Simulation summary

We ran HSE on tetragonal NaNiTl2F6 [I4/mmm, tetragonal] and found that its maximum atom-resolved spin moment is 0.870 μ_B.
We ran PET-OMAD-S (machine-learned potential) on monoclinic In4CdS3 [P2/c, monoclinic] and found that its ΔHf is -0.32 eV per atom.
We ran PET-OMAD-S (machine-learned potential) on Nb3Mo5 [Imm2] and found that its frequency of the lowest Γ-point optical mode (negative values denote imaginary frequencies) is 102.0 cm^-1.
We ran DD-RSH-CAM on Sr2HfPtO6 [Fm-3m] (at 2.5 GPa) and found that its E_onset (α = 10 μm⁻¹) is 6.207 eV, its reflectance (589 nm) is 11.61 %, its n at 589 nm is 2.034, its extinction coefficient at 589 nm is 0.000, its n at 193 nm is 2.536 and its extinction coefficient at 193 nm is 0.239.
When orthorhombic Rb2MnBr4 [Fmmm, orthorhombic] (under uniaxial strain of -1% in the [001] direction) is calculated with PBEsol+DMFT, the largest persistent d-electron local moment in the paramagnet is 4.853 μ_B and the largest instantaneous d-electron local moment is 4.867 μ_B.
When monoclinic WNbSSe3 [C2/m, monoclinic] is calculated with rev-vdW-DF2, the electronic DOS in a window of about ±0.4 eV centered on the Fermi energy is 0.582 states/eV per atom.
In the lab, Co2B (I4/mcm) shows a volume of 8.85 Å³/atom (diffraction). We ran PET-OMat-S (machine-learned potential) on Co2B [I4/mcm] and found that its volume is 8.7 A^3/atom.
When CoPtNi2Cu4 [I4mm] is calculated with GGA-PBEsol, the transverse sound velocity vt of the polycrystalline aggregate is 2.461 km/s and the θD^el is 364.8 K.
We ran GGA-PBEsol on tetragonal LuMn2Sn2 [I4/mmm, tetragonal] (-1.5% (100) biaxial strain) (remark: not the ground state) and found that its electronic DOS in a window of about ±0.2 eV centered on the Fermi energy is 1.020 states/eV per atom, its maximum atom-resolved spin moment is 3.059 μ_B, its strain energy is 2.250 meV atom⁻¹ and its half-trace of the in-plane stress tensor (compression negative) is -1.251 GPa.
We ran HSE on rhombohedral Ba2SrP2O8 [R-3m, rhombohedral] and found that its calculated bandgap is 7.20 eV.
We ran r²SCAN on rhombohedral SrLa2SnO6 [R3, rhombohedral] and found that its volume is 15.8 A^3/atom.
Experiment gives unstrained TiS3 (P21/m) a hole mass of 0.95 m_e (along b, nano-ARPES). We ran SCAN+rVV10 on monoclinic TiS3 [P2_1/m, monoclinic] (sheared by +4.5% between the [010] and [001] axes) (remark: doubtful) and found that its hole eff. mass (directional harmonic avg.) is 0.686 m₀.
We ran revM11 on rhombohedral ordered BeZnS0.5Te1.5 [R3m, rhombohedral] (sheared by +2.25% between the [11-20] and [0001] axes) and found that its calculated minimum direct energy gap is 6.829 eV.
We ran PET-OMat-S (machine-learned potential) on tetragonal LiZnCdGaSe4 [I-4, tetragonal] (+1.5% (110) biaxial strain) and found that its strain energy is 2.687 meV atom⁻¹ and its half-trace of the in-plane stress tensor (compression negative) is 1.121 GPa.
When rhombohedral BaBi2In2O7 [R32, rhombohedral] is calculated with HSE, the mass density is 5.830 g cm⁻³, the ⟨dNN⟩ is 2.102 Å, the length of lattice vector a is 5.857 Å, the lattice parameter c is 25.80 Å and the mean distance d_avg of the 4 nearest atoms from the In site is 2.043 Å.
When monoclinic Al5BNP3As2 [Pm, monoclinic] is calculated with CAM-B3LYP (remark: doubtful), the calculated minimum direct energy gap is 3.558 eV.
We ran r²SCAN on tetragonal ordered Ba0.375Sr0.625TiO3 [P4/mmm, tetragonal] (-1.5% (110) biaxial strain) and found that its length of lattice vector a is 7.869 Å, its lattice parameter c is 7.771 Å, its mass density is 5.582 g cm⁻³, its ⟨dNN⟩ is 2.101 Å, its minimum distance from Sr to its nearest neighbors is 2.718 Å and its longest Sr bond length in the first coordination shell is 2.844 Å.
When Pb3CdS2Se2 [R3m] (-0.75% biaxial strain in the (11-20) plane) is calculated with HSE, the strain along the (11-20) plane normal is 0.828 %.
We ran r2SCAN+rVV10 on trigonal VNb3C2N2 [P3m1, trigonal] and found that its ΔHf is -0.81 eV per atom.
We ran HSE06+D3(BJ) on monoclinic C8H18N4O6 [P2_1/c, monoclinic] (at 1 gigapascals) and found that its me* is 4.19 m₀.
When orthorhombic TaAlGe [Cmcm, orthorhombic] is calculated with rMS-RPBEl, the ΔHf is -0.22 eV per atom.
We ran HSE12s on tetragonal Ca3CuN2O [P4/mmm, tetragonal] (under uniaxial strain of +2% in the [001] direction) and found that its volume is 15.0 A^3/atom.
When SiSn [I-4] is calculated with HSE (remark: doubtful), the me* is 0.26 m₀.
When orthorhombic SrNi3O4 [Cmmm, orthorhombic] is calculated with PBEsol+DMFT, the largest persistent d-electron local moment in the paramagnet is 1.848 μ_B and the largest instantaneous d-electron local moment is 1.906 μ_B.
We ran r²SCAN on Cr2AlN [P63/mmc] and found that its electronic DOS in a window of about ±0.2 eV centered on the Fermi energy is 0.429 states/eV per atom, its spin polarisation near the Fermi level is 8.75 % and its maximum atom-resolved spin moment is 2.119 μ_B.
When monoclinic Pt5PdS12 [C2/m, monoclinic] (under uniaxial strain of +1.6% in the [100] direction, other dimensions fixed) is calculated with CAM-B3LYP, the calculated bandgap is 3.58 eV.
We ran MACE-MPA-0 (machine-learned potential) on monoclinic Co3NiAl2 [Cm, monoclinic] and found that its volume is 11.7 A^3/atom.
When tetragonal HfTa2Ge2 [P4/mbm, tetragonal] (under uniaxial strain of -1% in the [110] direction) is calculated with r²SCAN, the average Poisson strain is 0.280 %.
When C22F14 [P21/c] (-1% biaxial strain in the (010) plane) is calculated with r2SCAN+rVV10, the me* is 1.90 m₀.
We ran GGA-PBEsol on tetragonal Fe3PdNi12 [P4/mmm, tetragonal] (sheared by +3% between the [001] and [110] axes) and found that its electronic DOS in a window of about ±0.4 eV centered on the Fermi energy is 0.998 states/eV per atom, its spin polarisation near the Fermi level is -53.42 %, its maximum atom-resolved spin moment is 2.833 μ_B, its strain energy is 4.367 meV atom⁻¹ and its shear stress σs is 4.273 GPa.
When hexagonal Fe6AlGe2 [P-62m, hexagonal] is calculated with PBEsol+SOC, the electronic DOS in a window of about ±0.2 eV centered on the Fermi energy is 0.878 states/eV per atom, the maximum atom-resolved spin moment is 2.128 μ_B and the maximum absolute site-resolved orbital moment m_orb is 0.065 μ_B.
We ran r²SCAN on rhombohedral Ge4P5N3 [R3, rhombohedral] (lattice fixed to that of Sn4P5N3) and found that its electronic DOS in a window of about ±0.4 eV centered on the Fermi energy is 0.274 states/eV per atom.